Calculated properties

According to r2SCAN, hexagonal Au9InSn2 (P-6m2, #187) (under biaxial strain of +1.5% in the (0001) plane) has a V/N of 21.0 Å³ per atom.
At the AM05 level, monoclinic Ta2Pd3Au4 (C2/m, #12) shows a D(E) averaged from about 0.2 eV below to about 0.2 eV above E_F of 0.419 states/eV per atom.
According to r2SCAN, Co6In2SnSb (P-6m2) has a mass per unit volume of 8.583 g/cm3, a mean nearest-neighbour distance of 2.485 Å, a lattice parameter a of 4.240 Å, a cell length c of 10.23 Å and a mean Co-site bond distance (CN = 11) of 2.691 Å.
At the r2SCAN+SOC level, Ti2RuNiBi2 (I-42d) (+1.6% biaxial strain in the (001) plane, other dimensions held) shows an electron effective mass of 1.00 m0.
As measured, AgCNS (C2/c) has a band gap of 3.4 eV (powder, nanostructure, diffuse reflectance). According to evGW0@r2SCAN, monoclinic AgCNS has a theoretical band-gap energy of 3.93 eV.
At the r2SCAN level, tetragonal Zr2NbSi2 (P4/mbm, #127) shows a lattice parameter a of 6.881 Å, a cell length c of 3.747 Å, a mass per unit volume of 6.206 g/cm3, a mean nearest-neighbour distance of 2.593 Å, a minimum distance from Zr to its nearest neighbors of 2.702 Å and a distance from Zr to its farthest first-shell neighbor of 2.810 Å.
According to PBEsol+D3, rhombohedral ZnSb2Te (R3m, #160) has an incompressibility of 46 GPa.
According to r2SCAN, orthorhombic niobium(V) oxide (Pmma, #51) (under biaxial strain of -2% in the (001) plane) has a harmonic mean of the directional hole effective masses of 1.694 m0, an E_strain of 15.13 meV atom⁻¹ and an avg. in-plane stress (+ = tension) of -9.657 GPa.
According to vdW-DF-C09, RbMnSb (P4/nmm) has a magnetization M of 0.00 μ_B/atom.
According to PBEsol, monoclinic Ba2Mn2Rh2As3P (C2, #5) (at a pressure of 4.5 GPa) has a V/N of 18.9 Å³ per atom.
According to SOGGA11, monoclinic Ir2Co8Ni (C2/m, #12) has a magnetization M of 1.22 μ_B/atom.
At the PBEsol level, monoclinic Rb2Al2BiAsH2 (Pm, #6) (uniaxial [010] strain of -2.4%) (remark: doubtful) shows a harmonic mean of the directional hole effective masses of 0.213 m0.
According to MACE-MPA-0 (machine-learned potential), monoclinic VTi5C6 (C2/m, #12) has a V/N of 9.9 Å³ per atom.
According to PET-OMat-S (machine-learned potential), tetragonal CrIrPd6 (P4/mmm, #123) has a V/N of 14.8 Å³ per atom.
At the r2SCAN level, hexagonal Hf3Zr3PtSb2 (P-62m, #189) (under biaxial strain of -0.5% in the (11-20) plane) shows a V/N of 21.4 Å³ per atom.
At the r2SCAN level, rhombohedral Mg2Sn2S3Se (R-3m, #166) shows a lattice parameter a of 3.910 Å, a cell length c of 39.46 Å, a mass per unit volume of 4.397 g/cm3 and a mean nearest-neighbour distance of 2.759 Å.
As measured, CoTa2O6 (P42/mnm) has a volume of 11.43 Å³/atom (diffraction). According to PBEsol, CoTa2O6 (P42/mnm) has a V/N of 11.3 Å³ per atom.
According to r2SCAN, MoWRu6Ge8 (R3) has a V/N of 14.6 Å³ per atom.
According to LDA, rhombohedral KSbSeTe (R3m, #160) (remark: doubtful: it includes the strain energy of another functional's geometry) has a heat of formation of -0.60 eV atom⁻¹.
According to r2SCAN+D4, orthorhombic Al2GaPAs2 (Imm2, #44) (+2.25% [100]/[001] shear strain) has a harmonic mean of the directional hole effective masses of 0.273 m0, an E_strain of 2.150 meV atom⁻¹ and a shear component of the stress tensor of 1.407 GPa.
According to SevenNet-l3i5 (machine-learned potential), tetragonal Al2GeO (I-42d, #122) has a G_H of 43.71 GPa, an E_VRH of 122.7 GPa, an elastic stiffness coefficient c11 of 275.2 GPa, an elastic stiffness coefficient c12 of 215.7 GPa, an elastic stiffness coefficient c13 of 166.9 GPa and an elastic stiffness coefficient c33 of 272.9 GPa.
According to r2SCAN, monoclinic Ta2CrFeRu2 (C2/m, #12) (remark: doubtful) has a D(E) averaged from about 0.2 eV below to about 0.2 eV above E_F of 0.981 states/eV per atom, a DOS spin polarization near E_F of -21.20 % and a maximum site-projected spin moment of 2.486 μB.
According to r2SCAN+rVV10, monoclinic WHf2Se3Te3 (Cm, #8) (at a pressure of 4 GPa) has an incompressibility of 60 GPa.
At the MACE-MPA-0 (machine-learned potential) level, tetragonal MnPtP (P4/nmm, #129) shows a V/N of 14.7 Å³ per atom.